HISS predicts that Cd substituting for Au in CaAuGa6 [P4/mmm] (1 in 4) has a near-Fermi-level density of states (DOS, window half-width ≈ 0.4 eV) of 0.238 states/eV per atom.
OFR2 predicts that a Zr substitutional on Ti in Nb3Ta2TiC3 [R3] (1/4 substitution) has a near-Fermi-level density of states (DOS, window half-width ≈ 0.4 eV) of 0.546 states/eV per atom.
r²SCAN predicts that Ga substituting for Sn in Ta2V3Sn [P63/mmc] (16.7% Ga) has a near-Fermi-level density of states (DOS, window half-width ≈ 0.4 eV) of 1.083 states/eV per atom.
In experiments on Fe3Si (Fm-3m), the ordered moment is 2.2 μB (for Fe). HSE gives gupeiite (triiron silicide) a near-Fermi-level density of states (DOS, window half-width ≈ 0.4 eV) of 0.536 states/eV per atom, a degree of spin polarisation around EF of -54.43 % and a largest local magnetic moment (spin contribution) of 2.799 Bohr magnetons.
r²SCAN predicts that Pd6MnSb [P4/mmm] has a near-Fermi-level density of states (DOS, window half-width ≈ 0.4 eV) of 0.615 states/eV per atom, a degree of spin polarisation around EF of 0.18 % and a largest local magnetic moment (spin contribution) of 4.200 Bohr magnetons.
GGA-PBEsol predicts that Ge substituting for Si (next to 4 Ni, 2 Rh and 4 Si) in RhNiSi2 [P4mm] (1 in 16) has a near-Fermi-level density of states (DOS, window half-width ≈ 0.4 eV) of 0.387 states/eV per atom.
HSE predicts that a neutral Ge antisite on the Bi site in La6GeBi2Te3 [C2/m] (36 atoms/cell) has a near-Fermi-level density of states (DOS, window half-width ≈ 0.4 eV) of 0.295 states/eV per atom.
r²SCAN+rVV10 predicts that a Br substitutional on Te in Pt2Se3Te [P2/m] (1/4 substitution) has a near-Fermi-level density of states (DOS, window half-width ≈ 0.4 eV) of 0.319 states/eV per atom.
HISS gives Ge substituting for Sb in ZrSbSe [C2/m] (1 in 10) a near-Fermi-level density of states (DOS, window half-width ≈ 0.4 eV) of 0.169 states/eV per atom.
MN15-L gives Au8Pt4La [I4/mmm] a near-Fermi-level density of states (DOS, window half-width ≈ 0.4 eV) of 0.368 states/eV per atom.
GGA-PBEsol predicts that SnInTi [P2_1/m] has a near-Fermi-level density of states (DOS, window half-width ≈ 0.4 eV) of 0.598 states/eV per atom.
rVV10 gives a Ta substitutional on Mo (site 2 of 2) in VMo2WSe8 [P3m1] (1/6 substitution) a near-Fermi-level density of states (DOS, window half-width ≈ 0.4 eV) of 0.273 states/eV per atom, a degree of spin polarisation around EF of -14.02 %, a cell spin magnetic moment of 2.848 Bohr magnetons and a largest local magnetic moment (spin contribution) of 0.943 Bohr magnetons.